DFT results

1. chalcopyrite AgGaS2 (No. 122), under uniaxial strain of +2.4% in the [110] direction: r2SCAN meta-GGA calculated minimum direct band gap 1.577 eV; vs observed: unstrained AgGaS2 (I-42d): band gap = 2.64 eV (optical absorption edge)
2. Al3NAs2 (No. 119), under biaxial strain of +4.5% in the (001) plane, other dimensions fixed: HSE06 hybrid DFT calculated minimum direct band gap 1.143 eV
3. solid hydrogen peroxide (HO) (No. 92), at a pressure of 4 GPa: HSE06+D3 calculated minimum direct band gap 7.392 eV
4. HZnOF (No. 62): TPSS calculated minimum direct band gap 2.903 eV
5. CdTl4P4S (R3m): HISS calculated minimum direct band gap 0.241 eV
6. Mg2AgInS4 (I-42m): HISS calculated minimum direct band gap 3.326 eV
7. AlN (No. 216), under uniaxial strain of -1.5% in the [111] direction: QSGW calculated minimum direct band gap 6.818 eV; vs observed: AlN (F-43m): smallest direct gap = 5.93 eV (film, spectroscopic ellipsometry)
8. AlB2N3 (No. 156), under uniaxial strain of +0.5% in the [11-20] direction: mBJ calculated minimum direct band gap 5.699 eV